Calculated properties

Al substituting for Ge in Hf2Ge in I4/mcm (1 in 8) was studied in PBEsol, where its density of states within about 0.4 eV of the Fermi level equals 0.518 states/eV per atom.

When Mo2S3Se (alloy, P63/mmc) is measured, the optical gap is 1.79 eV (1 layer, photoluminescence). Within HSEsol, a neutral S-on-Se antisite (site 1 of 2) in Mo2S3Se in R3m (36-atom cell) is found to have a theoretical widest gap near the Fermi level of 0.705 eV and a theoretical gap between filled and empty levels of 0.705 eV.

A N atom occupying a C lattice site in Ti₆GaC in R3̄ (sublattice concentration 1/4) was studied in r²SCAN, where its substitution energy equals -2.17 eV.

Mg3Pb4S3Se4 in R3m was studied in r²SCAN, where its formation energy equals -1.00 eV/atom.

In₃P₂Sb in Cm was studied in r²SCAN, where its lattice constant a equals 14.38 Å, its lattice constant b equals 4.318 Å and its lattice constant c equals 12.28 Å.

A neutral vacancy on the B sublattice (site 2 of 2) in Al₃B₂P₅ in R3m (supercell of 30 atoms) was studied in vdW-DF-C09 (remark: doubtful: the moment doesn't fit the electron count, so bands are partly filled on this k-mesh), where its net spin moment of the cell equals 0.840 μB and its largest spin moment on one atom equals 0.174 μB.

Within MS-B86bl, a (001)-oriented surface of ZrMoSi in Pnma (4.1 Å thick film) is found to have a work function of 4.03 eV.

Within PBEsol, a Fe atom occupying a Cu lattice site in 3R β-CuCNS (sublattice concentration 1/8) is found to have a substitution energy of 0.93 eV.

Within vdW-DF2, an Al atom occupying a Sn lattice site in TiRuIrSn in I4̄m2 (sublattice concentration 1/8) (remark: doubtful: it includes the strain energy of another functional's geometry) is found to have a substitution energy of -2.04 eV.

Within HSEsol, a neutral vacancy on the N sublattice in TaWCN in P6̄m2 (supercell of 32 atoms) is found to have a density of states within about 0.4 eV of the Fermi level of 0.232 states/eV per atom.

Within SCAN0, Se substituting for Te in Li2BaSiTe4 in I-42m (1 in 16) is found to have a theoretical widest gap near the Fermi level of 2.334 eV and a theoretical gap between filled and empty levels of 2.334 eV.

In₈Te₂Se₃S₃ in Cm was studied in rVV10, where its formation energy equals -0.46 eV/atom.

Within r²SCAN+SOC, a (110)-oriented surface of Li₂PtAl in F4̄3m (8.5 Å thick film) is found to have a density of states within about 0.2 eV of the Fermi level of 0.335 states/eV per atom.

Nb substituting for Ta (site 2 of 2) in K2BaTa3O9 in P-3m1 (1 in 6) was studied in LDA, where its density of states within about 0.4 eV of the Fermi level equals 0.138 states/eV per atom.

Within HISS, the neutral H interstitial in Sc₂Pd₈Te in P4/mmm (supercell of 33 atoms) is found to have a density of states within about 0.4 eV of the Fermi level of 0.190 states/eV per atom.

Within PET-OMat-S (machine-learned potential), a neutral Al-on-Ni antisite (next to 3 Al, 3 Ni and 6 Pt) in Pt4Ni3Al2 in C2/m (36-atom cell, from the pure elements) is found to have a formation energy of -1.49 eV.

AgAlGeSe₄ in I4̄ was studied in HSE06, where its lattice constant a equals 5.880 Å and its lattice constant c equals 10.40 Å.

Within PBEsol, the neutral P self-interstitial in Ga₅Al₂PAs₆ in I4̄m2 (supercell of 28 atoms) (remark: doubtful) is found to have a net spin moment of the cell of 0.363 μB and a largest spin moment on one atom of 0.059 μB.

Within r²SCAN+D3(BJ)+SOC, the (100) surface of SrCaSb in I4/mmm (9.7 Å film) is found to have a theoretical smallest direct gap of 0.203 eV.

An Al atom occupying a Ga lattice site in Y₂IrGa₃ in P6₃/mmc (sublattice concentration 1/18) was studied in HSE06, where its density of states within about 0.4 eV of the Fermi level equals 0.234 states/eV per atom.

Within r²SCAN, Zr₆RuSn₂ in P6̄2m is found to have a lattice constant a of 8.058 Å and a lattice constant c of 3.503 Å.

Within rVV10, a sheet of Sb2SeTe2 in P2/m (2 layers) is found to have an electron affinity of 4.84 eV.

Within HSE06, a (100)-oriented surface of BaIrRhP₂ in I4̄m2 (7.8 Å thick film) is found to have a density of states within about 0.2 eV of the Fermi level of 0.244 states/eV per atom.

A neutral vacancy on the Rb sublattice in RbKSe₅ in Cm (28-atom supercell, referenced to the pure elements) was studied in r²SCAN, where its formation energy equals 3.09 eV.

CoPdPt₃Ni₄ in Fmm2 was studied in r²SCAN, where its density equals 14.03 g/cm³, its mean distance to the nearest neighbour equals 2.571 Å, its lattice constant a equals 3.695 Å, its lattice constant b equals 11.23 Å, its lattice constant c equals 11.23 Å and its mean distance from Pt to its 12 nearest neighbours equals 2.647 Å.

A (110)-oriented surface of CsHO in Pnma (9.2 Å thick film) was studied in HISS, where its ionization potential equals 5.40 eV.

Neutral antisite Pt on the Th sublattice in ThPtIn in P6̄2m (supercell of 27 atoms) was studied in HSE06, where its density of states within about 0.4 eV of the Fermi level equals 0.442 states/eV per atom.

Within HSE06, Sr₈Pd₅Au in I4̄ is found to have a formation energy of -0.59 eV/atom.

The (110) surface of InAlAsSb in Pmn21 (15.0 Å film) was studied in HSE06, where its mean distance to the nearest neighbour equals 2.541 Å, its distance between the film's outermost nuclei equals 13.22 Å and its shortest distance between two atoms equals 2.429 Å.

Within r²SCAN, BeZnTeS in Cm is found to have a theoretical band gap of 1.96 eV.

Within HISS, Ba₂SrFeSn₂O₉ in P3m1 (remark: doubtful: the cell and its end members may not have kept one structure) is found to have an energy of mixing from Sr3FeSn2O9 and Ba3FeSn2O9 in the P-3m1 structure of 2.222 meV/atom.

A neutral Cr vacancy in NaLi2CrO4 in I-42m (32-atom cell) was studied in r²SCAN, where its mean outward shift of the defect site's first shell of neighbours equals 0.309 Å and its largest shift of a host atom equals 0.627 Å.